compound; symmetry; system; functional; remark; result; lab value
La₂Bi intermetallic; I4/mmm; -; PET-OMAD-S (machine-learned potential); -; bulk modulus 46 GPa; -
Zn2STe; R3m; +0.75% biaxial strain in the (0001) plane; HSE06@PBE; -; computed smallest direct gap 1.135 eV; -
WC-type tantalum monocarbide; -; -; PBE; -; volume 12 Å³ per atom; TaC (Fm-3m): volume 11.04 Å³/atom (diffraction)
MgZnSSe; P3m1; at 6 GPa; PBEsol; without LO-TO splitting; highest zone-center phonon 397 cm⁻¹; -
Mo₃Ni intermetallic; Pm3̄m; -; PBEsol; -; "lattice constant a 3.828 Å; density 10.26 g/cm³; mean distance to the nearest neighbour 2.707 Å"; -
ScInGaN3; P3m1; -; PBEsol; -; static dielectric constant 47; -
magnesia (MgO); -; -0.8% uniaxial strain along [001]; PET-OMAD-S (machine-learned potential); -; "energy relative to the unstrained cell 0.479 meV/atom; uniaxial stress, positive in tension -2.084 GPa"; -
Al₂SbP; R3̄m; -; PBEsol; -; formation energy -0.2 eV per atom; -
vanadium diboride (VB₂); P6/mmm; on the lattice of TaB2; r²SCAN; -; "resistivity times mean free path, ρλ (mean over directions) 7.779 10⁻¹⁶ Ω m²; resistivity times mean free path, ρλ (in the basal plane) 8.750 10⁻¹⁶ Ω m²; resistivity times mean free path, ρλ (along c) 6.367 10⁻¹⁶ Ω m²; Poisson's ratio (Hill average) 0.120; longitudinal speed of sound in a polycrystal 8.799 km/s; transverse speed of sound in a polycrystal 5.781 km/s"; -
TaCo₂Al intermetallic; P4/mmm; -; MACE-MPA-0 (machine-learned potential); doubtful: it relaxed to a cell whose proportions differ from the given one's by over 8%; bulk modulus 207 GPa; -
AlBNP; P3m1; +0.5% uniaxial strain along [11-20]; PET-OMat-S (machine-learned potential); -; "energy relative to the unstrained cell 0.228 meV/atom; uniaxial stress, positive in tension 1.409 GPa"; -
Hf₂Ir intermetallic; I4/mcm; -; PBEsol; -; density of states within about 0.4 eV of the Fermi level 0.958 states/eV per atom; -
KZnAs; P-6m2; -; PBEsol; without LO-TO splitting; highest zone-center phonon 245 cm⁻¹; -
lithium nickel silicide LiNi₂Si; Fm3̄m; -; LDA (VWN); -; "density of states within about 0.2 eV of the Fermi level 0.569 states/eV per atom; mean Fermi velocity 5.218 10⁵ m/s"; -
SrZn₅ intermetallic; P6/mmm; -; optB88-vdW; -; computed band gap 0.0 eV; -
beta-silicon carbide; -; -; PBE; -; formation energy -0.3 eV per atom; formation enthalpy -65.27 kJ/mol (β, 298.15 K)
GaB₃As₄; P4̄3m; -; PET-OMat-S (machine-learned potential); -; "mean lattice thermal conductivity at 300 K 60.46 W/(m K); mean lattice thermal conductivity at 300 K with a single isotope of each element 63.49 W/(m K)"; -
ScInN2; R3m; +0.8% biaxial strain in the (0001) plane; PBEsol; -; "transverse speed of sound in a polycrystal 2.989 km/s; elastic Debye temperature 405.9 K"; -
rock-salt SrS; Fm-3m; -; r²SCAN; -; computed smallest direct gap 3.423 eV; smallest direct gap 4.83 eV (NaCl structure, 2 K, at X)
ceria (cerium(IV) oxide); -; -0.75% biaxial strain in the (001) plane; PBEsol; -; lowest optical phonon at the zone centre (negative if imaginary) 287.9 cm⁻¹; -
inverse perovskite Sc₃AlC; -; -; LAK; -; volume 19 Å³ per atom; -
gallium(III) arsenide (GaAs); -; +1.5% uniaxial strain along [001]; PBE; -; electron effective mass 0.02 electron masses; unstrained GaAs (zinc blende, F-43m): electron mass 0.067 m_e (literature value)
rock-salt lithium chloride; -; -; r²SCAN; -; volume 17 Å³ per atom; volume 17.00 Å³/atom (diffraction)
Nb₃Ag intermetallic; Pm3̄m; on the lattice of W3Ag; PBEsol; -; computed band gap 0.0 eV; unstrained Nb3Ag (phase not stated): band gap 0 eV (a metal, no gap)